Calculated properties

layered hexagonal aluminum nitride, (10-10) face, 8.6 Å thick film | PBE | E_vac − E_CBM: 3.0 eV [lab value: AlN (wurtzite, P63mc): electron affinity 1.9 eV (298 K)]
hafnia (HfO2) (Pca21), (100) face, 5.2 Å thick film | HSE06@PBE | E_vac − E_CBM: 2.7 eV [lab value: HfO2 (phase not stated): electron affinity 2.5 eV]
ZrV2O6H2 (P-3m1), sheet, layer number N = 1 | LAK | E_vac − E_CBM: 4.8 eV
In3GaTe2Se2 (C2), (100) face, 4.1 Å thick film | r2SCAN | E_vac − E_CBM: 3.8 eV
zinc-blende ZnS, (110) face, 3.8 Å thick film | HSE06@PBE | E_vac − E_CBM: 2.9 eV [lab value: electron affinity 3.8 eV ((110) face, photoemission ionisation energy minus band gap)]
titanium orthosilicate (TiSiO4) (Imm2), (110) face, 14.6 Å thick film | PBEsol | E_vac − E_CBM: 5.5 eV
tungsten disulfide (WS2), sheet | LDA | E_vac − E_CBM: 4.0 eV
HfSiO4 (F-43m), (110) surface, 5.8 Å film | PBE0@PBE | E_vac − E_CBM: 3.7 eV
Cd2PI (P3m1), (11-20) face, 10.9 Å thick film | PBE0@PBE | E_vac − E_CBM: 3.4 eV
corundum-type gallium(III) oxide, (0001) face, 9.0 Å thick film | HSE06@PBE | E_vac − E_CBM: 3.6 eV [lab value: Ga2O3 (C2/m): electron affinity 4 eV (approximate)]
Bi2InSbTe3Se3, neutral selenium on the tellurium site (next to 1 Bi and 2 In) in a sheet, cell size N_atoms = 20 | PBE+D3 (remark: doubtful) | E_vac − E_CBM: 4.8 eV
GeSiN2O (Cm), (010) face, 9.0 Å thick film | PBE | E_vac − E_CBM: 4.8 eV
Cd3SeTe2 (I-4m2), (100) face, 9.0 Å thick film | HSE06 | E_vac − E_CBM: 3.7 eV
Sc3AlN4 (C2/m), (010) face, 7.8 Å thick film | PBE | E_vac − E_CBM: 2.8 eV
HfSSe (P3m1), sheet, 4L | PW91 (remark: doubtful) | E_vac − E_CBM: 5.1 eV
In5AlTe6, sheet | PBEsol (remark: doubtful) | E_vac − E_CBM: 3.7 eV